[PBE] NaBa₃Ru₂O₉ (P6₃/mmc) (remark: not the ground state): lattice constant a = 5.912 Å, lattice constant c = 14.69 Å, density = 5.835 g/cm³, mean distance to the nearest neighbour = 2.146 Å [experimental value: a = 5.873, c = 14.468 Å (293 K, diffraction)]
[PBEsol] NbCo₆Ge₄Si₂ (P6̄m2): density of states within about 0.4 eV of the Fermi level = 0.739 states/eV per atom
[PBEsol] Tl₅GaBi₆ (I4/mmm): density = 11.19 g/cm³, mean distance to the nearest neighbour = 3.312 Å, lattice constant a = 5.855 Å, lattice constant c = 20.31 Å, mean distance from the Ga site to its 10 nearest neighbours = 3.339 Å
[LDA] In₄TeSeS₂ (R3m), [11̄00]–[0001] shear strain: +3.38% (remark: doubtful: the gap is so narrow that the bands may be crossed or inverted): calculated smallest direct gap = 0.148 eV
[PBEsol] PtCu₂ (I4/mmm): energy of formation = -0.10 eV per atom
[PBEsol] ZrAs (Fm3̄m): bulk modulus = 133 GPa
[PBE] TiVO4 (Pmn21): density of states within about 0.4 eV of the Fermi level = 0.340 states/eV per atom, spin polarisation near the Fermi level = 92.98 %, largest spin moment on one atom = 0.789 μB
[PBE] IrPt₂NiSi₄ (Pm), biaxial ε∥ = -0.75%, (100) plane: density of states within about 0.2 eV of the Fermi level = 0.253 states/eV per atom, energy relative to the unstrained cell = 1.819 meV/atom, mean in-plane stress, positive in tension = -2.389 GPa
[LDA] Cd₂Hg₂S₃Se (P3m1): elastic constant C44 = 10.93 GPa, Poisson's ratio (Hill average) = 0.405, longitudinal speed of sound in a polycrystal = 3.588 km/s, transverse speed of sound in a polycrystal = 1.436 km/s, elastic Debye temperature = 165.0 K
[PBEsol] CaCu5-type ThNi₅, biaxial ε∥ = +0.75%, (0001) plane: strain normal to the (0001) plane = -0.551 %
[r2SCAN] In₆PAs₄Sb (Pm), biaxial ε∥ = -1%, (001) plane: energy relative to the unstrained cell = 2.219 meV/atom, mean in-plane stress, positive in tension = -1.220 GPa
[MACE-MPA-0 (machine-learned potential)] Sr₂LaRuO₆ (R3̄), biaxial ε∥ = -3%, (112̄0) plane: energy relative to the unstrained cell = 16.32 meV/atom, mean in-plane stress, positive in tension = -6.011 GPa
[GW (G₀W₀@PBE)] α-quartz SiO2 (P3121): calculated band gap = 8.70 eV [experimental value: band gap 9.0 eV (quartz, approximate)]
[LDA] Sb₂Te₃, isolated sheet (remark: without LO-TO splitting): top optical phonon = 182 cm⁻¹
[optB86b-vdW] CsMo2O6 (Fd-3m): net moment = 0.10 μB per atom
[PBEsol] In2PSb (P3m1), +1% biaxial strain in the (11-20) plane: energy relative to the unstrained cell = 1.728 meV/atom, mean in-plane stress, positive in tension = 0.931 GPa